Computed values

Crystal; Space group; System; Functional; Remark; Result; measured
GePb₂Te₃; P3̄m1; at p = 6 GPa; PET-OMAD-S (machine-learned potential); -; minimum optical phonon frequency ω_min at the Γ point (imaginary modes negative) 69.05 cm-1; -
Ca₅OSe₄; I4̄m2; -; r2SCAN+D3(BJ); -; average volume per atom 29.2 Å³/atom; -
CdO (cadmium monoxide); P6₃mc; -; HSE06 hybrid DFT; -; calculated lowest direct band-gap energy E_dir 1.033 eV; CdO (rocksalt, Fm-3m): smallest direct gap = 2.3 eV (optical band gap)
SnTaV₂; Cmcm; -; HSE06 hybrid DFT; -; calculated band gap 0.00 eV; -
ZnSiO₃ (zinc metasilicate); P1̄; -; HISS; -; CBM effective mass 0.48 m0; -
Cs₃S₂Se₂Ta; Fmm2; -1% (001) biaxial strain; DFT (PBEsol); -; minimum optical phonon frequency ω_min at the Γ point (imaginary modes negative) 33.60 cm-1; -
CrNb2CN2; Immm; -3% biaxial strain in the (010) plane; PBEsol+DMFT; -; "largest persistent d-electron local moment in the paramagnet 1.989 μ_B; instantaneous d-shell moment (maximum over sites) 2.562 μ_B"; -
AsBa₄Bi₃Cd₂; Cm; -; r2SCAN+SOC; -; mixing enthalpy with respect to Cmc21 Ba₂CdBi₂ and Cmc21 Ba₂CdAs₂ 6.885 meV per atom; -
LiHg2TlSe2S2; C2; -; HISS+SOC; -; calculated lowest direct band-gap energy E_dir 1.268 eV; -
AlNO₄; I4̄; -; DFT (PBEsol); -; "polycrystalline shear modulus in the Voigt-Reuss-Hill approximation 27.13 GPa; E_Hill 69.14 GPa; elastic constant C11 100.4 GPa; elastic constant C12 10.80 GPa; elastic constant C13 42.96 GPa"; -
Mg2CdZnTeSe3; Pmm2; -; DFT (PBEsol); -; low-frequency dielectric constant 9.1; -
Sb2SO6; C2/c; -2.25% biaxial strain in the (010) plane; r2SCAN meta-GGA; -; calculated band gap 3.57 eV; -
AgCuPbSiTe₄; I4̄; -; r2SCAN+rVV10; doubtful; CBM effective mass 1.17 m0; -
Ag₂AsK₂PRb₂; Pm; -; N12; -; formation energy from the elements -0.22 eV per atom; -
Al₃Co₂Ni; P4/mmm; using the Co₂PtAl₃ cell parameters; PBEsol+SOC; -; mean density of states in a window of roughly ±0.2 eV centred on EF 0.414 states/eV per atom; -
CMoN₂Nb₂; I4/mmm; -; PBEsol+DMFT; -; "largest persistent d-electron local moment in the paramagnet 0.142 μ_B; instantaneous d-shell moment (maximum over sites) 1.701 μ_B; quasiparticle mass enhancement factor m*/mb 1.112"; -
CdSb₂; I4₁22; +0.75% (110) biaxial strain; DFT (PBEsol); -; minimum optical phonon frequency ω_min at the Γ point (imaginary modes negative) 33.61 cm-1; -
B₂FeRe; Amm2; -; DFT (PBEsol); without LO-TO splitting; highest Γ-point phonon frequency 751 cm-1; -
AgCuV₃; Cmcm; -; PET-OMat-S (machine-learned potential); -; formation energy from the elements 0.14 eV per atom; -
NbIrSi; F-43m; -; DFT-LDA; -; "directionally averaged hole effective mass (harmonic mean) 0.361 m0; polycrystalline shear modulus in the Voigt-Reuss-Hill approximation 90.67 GPa; E_Hill 240.0 GPa; elastic constant C11 317.9 GPa; elastic constant C12 181.2 GPa"; -
MgCdZn2S4; I-42m; +1.5% uniaxial strain along [110], other dimensions held; r2SCAN meta-GGA; -; "ΔE vs. the undeformed cell 1.664 meV per atom; uniaxial tensile stress (negative in compression) 1.619 GPa"; -
WTaAl2; Cmmm; on the lattice of TiTaAl2; MS1; -; "mean density of states in a window of roughly ±0.2 eV centred on EF 0.598 states/eV per atom; mean carrier speed at the Fermi energy 5.436 10⁵ m/s"; -
GaN (gallium mononitride); -; [11̄00]–[112̄0] shear strain: +2.25%; PET-MAD-S 1.6 (machine-learned potential); -; "ΔE vs. the undeformed cell 1.927 meV per atom; stress in shear 2.456 GPa"; -
O₆SeSnSr; P312; -; DFT (PBEsol); -; "minimum optical phonon frequency ω_min at the Γ point (imaginary modes negative) 122.0 cm-1; one-third of the trace of the high-frequency dielectric tensor 3.631; long-wavelength index of refraction (isotropic average) 1.905; birefringence Δn (ne − no) -0.198"; -
MoNbP₃V; R3; +1.6% (0001) biaxial strain; SevenNet-0 (machine-learned potential); -; minimum optical phonon frequency ω_min at the Γ point (imaginary modes negative) 100.7 cm-1; -
AsCd₂Ge₂P₂Sb; C2; -; PET-OMat-S (machine-learned potential); -; formation energy from the elements -0.04 eV per atom; -
Al₂GaN₃; P3̄m1; -; B3PW91; -; calculated band gap 4.62 eV; Al2GaN3 (alloy, P63mc): band gap = 4.87 eV (film, optical transmittance and reflectance)
LaPtSn; P6̄m2; -; DFT-LDA; -; "mean density of states in a window of roughly ±0.2 eV centred on EF 0.498 states/eV per atom; mean carrier speed at the Fermi energy 4.467 10⁵ m/s"; -
As₃Ga₅PSb; Imm2; -; PET-OMAD-S (machine-learned potential); -; minimum optical phonon frequency ω_min at the Γ point (imaginary modes negative) 51.38 cm-1; -
Ge₃Hg₄Si; Pmm2; -; HSE06 hybrid DFT; -; average volume per atom 27.3 Å³/atom; -
AlAs₅Ga₃In; Imm2; -; optB88-vdW; doubtful: it includes the strain energy of another functional's geometry; formation energy from the elements -0.34 eV per atom; -
PbS₂SeTeZn₃; Pm; -; DFT (PBEsol); -; average volume per atom 24.5 Å³/atom; -